Simulation summary

crystal	symmetry	system	method	remark	computed band gap [eV]	experiment
orthorhombic AgTlTe (010)	#62	7.4 Å thick film	HSE06@PBE	-	1.49	-
cubic C (111)	#227	d_slab = 10.3 Å, hydrogen termination	r²SCAN	-	3.20	bulk C (diamond, Fd-3m): band gap = 5.47 eV (300 K)
orthorhombic Y2O3	#56	-	r²SCAN	-	3.66	Y2O3 (Ia-3): band gap = 5.5 eV
orthorhombic YScAl2Ga2N6	#25	-	PBE	-	1.49	-
IrO2	P42/mnm	(100) surface, 13.5 Å film	optB86b-vdW	-	0.00	bulk IrO2 (rutile, P42/mnm): band gap = 0 eV (metallic, no gap)
cubic MoRuSi (110)	#216	10.2 Å thick film	r²SCAN	-	0.00	-
monoclinic ordered Cd0.75Hg0.25Te	#8	-	LDA	-	0.21	Cd0.75Hg0.25Te (alloy, F-43m): optical gap = 1.15 eV (film, electrodeposited as x = 0.72, annealed at 300 C with Hg loss, optical absorption)
monoclinic ordered Mg0.5Zn0.5Al4HfN6	#8	-	vdW-DF-cx+U	-	3.56	-
monoclinic ordered WS1.5Se0.5	#6	-	HSE06@PBE	-	1.35	-
orthorhombic Al3As2Sb (010)	#44	18.8 Å thick film	HSE06@PBE	doubtful: the step to a band edge, which was taken from another method's bands, may not hold here	1.24	-
CrCl3	-	two-dimensional (2D) nanosheet	HSE06	-	3.88	-
rock-salt ZnO (001)	#225	8.7 Å thick film	HSE06@PBE	-	2.35	bulk ZnO (P63mc): band gap = 3.37 eV (300 K)
monoclinic ZrSnS4	#10	two-dimensional (2D) nanosheet, 2-layer	PBE+D3(BJ)	-	0.21	-
wolframite-type MgWO4	P2/c	(010) surface, 5.8 Å film	HSE06	-	5.42	bulk MgWO4 (wolframite, monoclinic, P2/c): band gap = 4.06 eV
2H-SiC	P63mc	(10-10) surface, 8.0 Å film, hydrogen-capped	PBEsol	-	2.88	bulk SiC (2H, P63mc): band gap = 3.2 eV
cubic ordered Sr0.25Ca0.75Se	#221	-	GW (G0W0@PBE)	-	3.49	-
scheelite-type ZrSiO4	-	-	HSE06@PBE	-	6.47	ZrSiO4 (body-centred tetragonal, I41/amd): band gap = 6.5 eV (approximate)
TaW	-	slab model of the (100) surface, ≈11 Å thick, Ta → Nb substitution at the outermost Ta sites	PBE	-	0.00	-
orthorhombic ordered Cs0.75K0.25AgO	#44	-	mBJ	-	2.63	-
monoclinic ordered Mg0.75Zn0.25O (010)	#12	6.0 Å thick film	HSE06	-	3.00	-
tetragonal BaZnAsF (100)	#129	8.4 Å thick film	PBEsol	-	0.97	-
rock-salt BaSe	Fm-3m	-	HSE06@PBE	-	2.81	band gap = 3.6 eV
α-GeSe	#62	two-dimensional (2D) nanosheet, 2-layer	PBEsol	-	0.97	GeSe (Pnma): band gap = 1.26 eV (nanostructure, 4 layers, diffuse reflectance)
Hf3TeSe2S3	-	two-dimensional (2D) nanosheet	HSEsol	-	1.16	-
anatase HfO2 (001)	-	13.2 Å thick film	HSE06	-	5.04	bulk HfO2 (phase not stated): band gap = 5.55 eV
ZnSiPAs	-	slab model of the (11-20) surface, thickness t ≈ 8 Å (ordered-cell indices), Bi substitution at the outermost As sites	PBEsol	doubtful: the gap is so narrow that the bands may be crossed or inverted	0.03	-
monoclinic MnVInB2	#12	-	LDA	-	0.00	-
delafossite AuAlO2	#166	-	PBEsol	-	0.67	-
wurtzite-derived ZnSiN2 (010)	-	15.6 Å thick film	HSE06@PBE	-	4.11	-
orthorhombic AuHO2	#31	two-dimensional (2D) nanosheet, 3-layer	HSE06@PBE	-	2.71	-
rhombohedral NaBiS2 (11-20)	#166	8.0 Å thick film	HSE06@PBE	-	2.50	NaBiS2 (alloy, Fm-3m): band gap = 1.4 eV (nanostructure, optical absorption)
trigonal ordered GaAs0.5Sb0.5 (11-20)	#156	6.3 Å thick film	HSE06	-	1.12	bulk GaAs0.5Sb0.5 (alloy, F-43m): band gap = 0.81 eV